Simulation summary

As measured, CsCdBr3 (P63/mmc) has an optical gap of 4.1 eV (experimental value quoted from earlier work). DD-r2SCANH with spin-orbit coupling gives cubic perovskite caesium cadmium bromide a calculated E_gap of 3.04 eV.
r2SCANh predicts that Ca3MoO6 in R-3 has a calculated E_gap of 3.84 eV.
When RuP4 (r, CdP4 type, P21/c) is measured, the band gap is 0.38 eV (powder, 300 to 500 K, thermal gap, twice the resistivity activation energy, resistivity vs temperature). r2SCAN gives ruthenium tetraphosphide in C2/c, No. 15 a calculated E_gap of 1.09 eV.
r2SCAN+U predicts that CrFe3O6 in Cm, No. 8 has a calculated E_gap of 1.52 eV.
PBEsol gives Rh6LuSbAs3 in P-6m2, No. 187 a calculated E_gap of 0.00 eV.
r2SCAN gives SrEuCo4P4 in P4/mmm a calculated E_gap of 0.00 eV.
HSE06 gives SrSe2C2N2 in C2/c, No. 15 a calculated E_gap of 4.43 eV.
GW (G₀W₀@r2SCAN) predicts that HCl8As in P-1, No. 2 (start: r²SCAN) has a calculated E_gap of 3.52 eV.